Computed values

tetragonal perovskite strontium tin oxide, +3% biaxial strain in the (100) plane / rigid-ion Morse (force field) / cell volume per atom: 13.9 Å³ per atom [experiment: unstrained SrSnO3 (Pnma): volume 13.13 Å³/atom (diffraction)]
Li6NBr3 [Fm-3m], at 8 GPa / PBE / cell volume per atom: 14.9 Å³ per atom [experiment: Li6NBr3 (Fm-3m) at ambient pressure: volume 17.59 Å³/atom (diffraction)]
AlN (aluminium nitride), -0.8% biaxial strain in the (10-10) plane / PET-MAD-S 1.6+D3(BJ) (machine-learned potential) / cell volume per atom: 10.2 Å³ per atom [experiment: unstrained AlN (P63mc): volume 10.43 Å³/atom (diffraction)]
CuIn2O4 [Fd-3m, no. 227] / PET-OMat-S (machine-learned potential) / cell volume per atom: 13.2 Å³ per atom [experiment: CuIn2O4 (I4/mmm): volume 13.51 Å³/atom (diffraction)]
VMoGeSi3 [Amm2], at 4.5 GPa / PET-OMAD-S (machine-learned potential) / cell volume per atom: 13.0 Å³ per atom
InGaAl3Sb5 [Imm2] / PET-MAD-S 1.6 (machine-learned potential) / cell volume per atom: 30.5 Å³ per atom
Mo4SSe7 [Cm, no. 8], at 3 GPa / r²SCAN+rVV10 / cell volume per atom: 19.3 Å³ per atom
Ge (germanium) / LDA / cell volume per atom: 22.3 Å³ per atom [experiment: volume 22.64 Å³/atom (298 K, diffraction)]
InAl6P2Sb5 [R3m] / MACE-MPA-0 (machine-learned potential) / cell volume per atom: 27.7 Å³ per atom
CoTaW [P3m1, no. 156] / PBE / cell volume per atom: 15.3 Å³ per atom
BaHfO6PbZr [Pmmm, no. 47] / MACE-MPA-0 (machine-learned potential) / cell volume per atom: 14.9 Å³ per atom
cubic molybdenum(VI) fluoride / LDA / cell volume per atom: 16.6 Å³ per atom [experiment: MoF6 (Pnma): volume 14.21 Å³/atom (diffraction)]
S6SnTaZr [P3m1, no. 156], at 4 GPa / PBE+D3(BJ) / cell volume per atom: 19.2 Å³ per atom
Al5As7Ga2 [C2, no. 5], C2 order with 52% unlike pairs / MACE-MPA-0+D3(BJ) (machine-learned potential) / cell volume per atom: 22.8 Å³ per atom
K2TeBr6 [Fm-3m], at 2 GPa / MACE-MPA-0 (machine-learned potential) / cell volume per atom: 32.7 Å³ per atom [experiment: K2TeBr6 (P21/c) at ambient pressure: volume 33.61 Å³/atom (diffraction)]
CInN2Ti2 [Cm, no. 8], +2% uniaxial strain along [100] / PBE / cell volume per atom: 11.2 Å³ per atom
TiWN2 [Pmm2] / r²SCAN / cell volume per atom: 9.9 Å³ per atom
2H-copper indium oxide / PBEsol / cell volume per atom: 13.6 Å³ per atom [experiment: CuInO2 (R-3m): volume 13.60 Å³/atom (diffraction)]
O8Si3Sn [C2/m, no. 12], -3% uniaxial strain along [010] / PBEsol / cell volume per atom: 8.8 Å³ per atom
KLaNbO6Sn [F-43m, no. 216], at 2.5 GPa / PBEsol / cell volume per atom: 13.0 Å³ per atom
Cl2I2MnNi [Cm, no. 8] / LDA / cell volume per atom: 22.9 Å³ per atom
elpasolite Cs2NaLaCl6 [Fm-3m] / r²SCAN / cell volume per atom: 33.2 Å³ per atom
SiSn [Pmma, no. 51] / LDA / cell volume per atom: 26.2 Å³ per atom
CuPdNiZn [F-43m] / PBE / cell volume per atom: 13.0 Å³ per atom
MgMn2S4 [Fd-3m, no. 227] / LDA / cell volume per atom: 16.6 Å³ per atom
Al4MgO8Zn [F-43m, no. 216], +3.6% biaxial strain in the (001) plane / rigid-ion Morse (force field) / cell volume per atom: 9.5 Å³ per atom
F2MoO4Zr [Pmmm, no. 47] / PET-OMAD-S (machine-learned potential) / cell volume per atom: 15.7 Å³ per atom
LiMnF3 [P213] / revPBE (remark: not the ground state) / cell volume per atom: 12.5 Å³ per atom
Al5Co2Ru3 [P2/m, no. 10] / SevenNet-0 (machine-learned potential) / cell volume per atom: 12.9 Å³ per atom
F3Nb2O2 [C2/c, no. 15] / PET-MAD-S 1.6 (machine-learned potential) / cell volume per atom: 12.9 Å³ per atom [experiment: volume 12.79 Å³/atom (296 K, diffraction)]
C2Ge2PbSi3 [P3m1, no. 156] / PBE / cell volume per atom: 16.6 Å³ per atom
La7Ni3 [P63mc, no. 186] / PBE / cell volume per atom: 28.7 Å³ per atom [experiment: volume 28.83 Å³/atom (diffraction)]